Calculated properties

Crystal, Symmetry, System, measured, Functional, Remark, Result
α-titanium, "P63/mmc, hexagonal", -1% uniaxial strain along [11-20], -, r2SCAN meta-GGA, -, "density of states within about 0.2 eV of the Fermi level 0.937 states/eV per atom; mean Fermi velocity 3.093 10⁵ m/s; energy relative to the unstrained cell 0.835 meV/atom; uniaxial stress, positive in tension -1.446 GPa"
h-boron nitride, "P63/mmc, hexagonal", -, "highest zone-centre phonon 1365 cm⁻¹ (hexagonal layered (h-BN), powder, Raman spectroscopy)", rVV10, "doubtful: differences from other cells or methods may come from unequal k-meshes, smearings or other settings; without LO-TO splitting", highest zone-center phonon 1325 cm⁻¹
orthorhombic PdTl2ClBr3, "Amm2, orthorhombic", -, -, r2SCAN meta-GGA, -, hole mass (harmonic mean over directions) 0.551 m_e
monoclinic Cs3Fr2HBr4, "Cm, monoclinic", -, -, DFT (PBEsol), -, mean electronic relative permittivity 2.798; long-wavelength refractive index (mean over directions) 1.673